## CdZnCl4 (Cmcm)
r2SCAN+rVV10 results
cell volume per atom: 24 Å³/atom

## cubic F6KVZr (F-43m)
r2SCAN+U results
cell volume per atom: 16 Å³/atom

## clinohedrite (CaZnSiO4·H2O)
r2SCAN meta-GGA results
cell volume per atom: 11 Å³/atom
experiment: volume = 10.56 Å³/atom (diffraction)

## TlPbP2Se6 (Pc)
r2SCAN meta-GGA results
cell volume per atom: 27 Å³/atom

## orthorhombic LaLiMn2O6 (Pmc2_1)
r2SCAN meta-GGA results
cell volume per atom: 10 Å³/atom

## Li2CuGe (F-43m)
r2SCAN meta-GGA results
cell volume per atom: 13 Å³/atom

## NiPbZr half-Heusler
r2SCAN meta-GGA results
cell volume per atom: 20 Å³/atom

## orthorhombic NaNiO2 (Imma)
r2SCAN+U results
cell volume per atom: 10 Å³/atom
experiment: NaNiO2 (C2/m): volume = 9.98 Å³/atom (diffraction)

## monoclinic Ac2LuO6Sc (C2/m)
HSE06 hybrid DFT results
cell volume per atom: 15 Å³/atom

## monoclinic Br4CuMn (P2/m)
r2SCAN+U+rVV10 results
cell volume per atom: 25 Å³/atom

## CoThN (P4/nmm)
r2SCAN meta-GGA results
cell volume per atom: 16 Å³/atom

## monoclinic ClInS4Sb2 (C2/m)
r2SCAN+rVV10 results
cell volume per atom: 24 Å³/atom
experiment: volume = 24.32 Å³/atom (293 K, diffraction)

## orthorhombic Ni2RuSi3Ta3 (Amm2)
DFT (PBE) results
cell volume per atom: 14 Å³/atom

## orthorhombic Bi25Cl27O24 (Cmmm), spin-restricted
r2SCAN+rVV10 results
cell volume per atom: 20 Å³/atom

## MgFe4MoO8 (C2/m)
r2SCAN+U results
cell volume per atom: 11 Å³/atom

## cubic Re7Si6Zr4 (Im-3m), spin-restricted
r2SCAN meta-GGA results
cell volume per atom: 16 Å³/atom